DFT (PBEsol) predicts that Mg2Zn2S3Se (C2/m) has an average of the 6 shortest interatomic distances from the Zn site of 2.576 Å.

rVV10 gives C24H16 (P21) (at 8 GPa) (remark: doubtful: the gap is so narrow that the bands may be inverted) a mh* (harmonic average over directions) of 1.002 m0.

MACE-MPA-0 (machine-learned potential) predicts that FeCoNi6 (Pmm2) has a cell volume per atom of 11.0 Å³ per atom.

DFT (PBEsol) predicts that Si7C (Pm) (on the lattice of Ge7C) has a density of states within about 0.2 eV of the Fermi energy of 0.080 states/eV per atom.

DFT (PBEsol) predicts that Ni3Au4 (I4/mmm) (+2.4% uniaxial strain along [100]) has a cell parameter along the c axis of 23.88 Å, a density ρ of 16.13 g/cc, a mean nearest-neighbor separation of 2.552 Å, a shortest Au–X distance (X in the first shell) of 2.618 Å and a mean lateral strain ε_lat of -1.110 %.

r2SCAN+D3(BJ) gives Cu3NO4 (P-3m1) (remark: doubtful: the gap is so narrow that the bands may be inverted) an average electron effective mass of 0.67 m0.

MN15 predicts that CdHg2ZnS4 (P1) has a calculated bandgap energy of 2.70 eV.

hybrid DFT (HSE06) predicts that LuTaN2O (P4mm) (at 10 GPa) has a bulk modulus of 188 GPa.

PET-MAD-S 1.6 (machine-learned potential) gives Nb2PdS4 (C2/m) a Hill-averaged shear modulus GH of 24.30 GPa, a Hill-averaged Young's modulus of 66.70 GPa, a Hill-averaged Poisson ratio of 0.373, a vL (polycrystal) of 4.614 km/s, a vt (polycrystal) of 2.079 km/s and an elastic Debye temperature θD of 267.6 K.

DFT (r2SCAN) predicts that Zr6FeBi2 (P-62m) has a density ρ of 8.533 g/cc, a mean nearest-neighbor separation of 2.853 Å, an a of 7.923 Å, a cell parameter along the c axis of 3.655 Å and an average of the 6 shortest interatomic distances from the Fe site of 2.606 Å. Measurements on it find a = 7.863, c = 3.717 Å (hexagonal Zr6CoAl2-type, 300 K, powder XRD).

DFT (r2SCAN) gives Zr6GaSi (P-6m2) (on the lattice of Ti6GaSi) a density of states within about 0.2 eV of the Fermi energy of 0.500 states/eV per atom.

PET-OMat-S (machine-learned potential) predicts that VCo6Ge (P4/mmm) (-0.5% biaxial strain in the (001) plane) has a strain energy Es of 0.349 meV/atom and a mean in-plane stress σ∥ (positive = tensile) of -0.997 GPa.

optPBE-vdW gives K3AsP2 (C2/c) (+0.8% uniaxial strain along [100]) a strain energy Es of -0.024 meV/atom and a tension-positive uniaxial stress of -0.004 GPa.

PET-OMat-S (machine-learned potential) predicts that Ba5Ga (P4/mmm) has a min. optical phonon freq. at Γ (imag. as negative) of 23.62 1/cm.

GW (G0W0@PBE) predicts that CaTiPb2O6 (P4mm) (+1.5% biaxial strain in the (001) plane) has a calculated bandgap energy of 1.40 eV.

HSE06+D3(BJ) gives CH3F (P21/c) an average electron effective mass of 1.03 m0.